{"formula": "InGa5Sb6", "sg": "P31m", "xc": "PBEsol", "B0 [GPa]": 49}
{"formula": "Ta6NiPt", "sg": "Pm-3", "xc": "LDA", "average DOS within approximately ±0.2 eV of the Fermi level [states/eV per atom]": 1.024}
{"formula": "BaIn2O4", "sg": "I41/amd", "xc": "r2SCAN", "calculated energy band gap [eV]": 2.14, "observed": "BaIn2O4 (monoclinic, P21/c): band gap 2.8 eV (powder, diffuse reflectance)"}
{"formula": "V2CGe", "sg": "P63/mmc", "case": "+2.25% shear strain between [1-100] and [11-20]", "xc": "MS-PBEl", "average DOS within approximately ±0.2 eV of the Fermi level [states/eV per atom]": 0.587}